* InBSb2 (R3m), P = 3 GPa: AM05 volume 24 Å³/atom
* Nb3W2 (Fmmm): PET-OMAD-S (machine-learned potential) volume 17 Å³/atom
* ordered K1.5Na1.5Cu3As2 (Cm): DFT-PBEsol volume 22 Å³/atom
* ordered InP0.2As0.8 (I-4m2): r2SCAN+D3(BJ) volume 28 Å³/atom
* SnSi5C6 (P3m1), uniaxial [0001] strain of -3%: SevenNet-l3i5 (machine-learned potential) volume 11 Å³/atom
* Ge2Si (Fm-3m): DFT-PBE volume 20 Å³/atom
* PbO (Pmn21): rVV10 volume 20 Å³/atom [measured: PbO (P4/nmm): volume = 19.63 Å³/atom (78 K, diffraction)]
* Ni4PtCoFe4 (Pm), (001) biaxial strain, ε = +1.5%: EAM (force field) volume 12 Å³/atom
* ZrSi (Cmmm): DFT-PBEsol volume 18 Å³/atom [measured: ZrSi (Cmcm): volume = 17.49 Å³/atom (diffraction)]
* In2GaYN4 (Pm), at 3 GPa: MACE-MPA-0 (machine-learned potential) volume 15 Å³/atom
* ZnO (P42/mnm): DFT-PBEsol volume 12 Å³/atom [measured: ZnO (P63mc): volume = 11.90 Å³/atom (293 K, diffraction)]
* Pd6SiGe2 (P3): DFT-PBE volume 15 Å³/atom
* Sn2InAu9 (P2): DFT-PBEsol volume 18 Å³/atom
* Ga3Al2As4Sb (R3m), +0.8% biaxial strain in the (0001) plane: SevenNet-l3i5 (machine-learned potential) volume 25 Å³/atom
* AlTaS4 (Cmmm), +1% uniaxial strain along [100]: DFT-PBEsol volume 20 Å³/atom
* Sb2Se3 (Pnma), (100) biaxial strain, ε = +2%: PET-OMAD-S+D3(BJ) (machine-learned potential) volume 25 Å³/atom [measured: unstrained Sb2Se3 (Pnma): volume = 27.09 Å³/atom (diffraction)]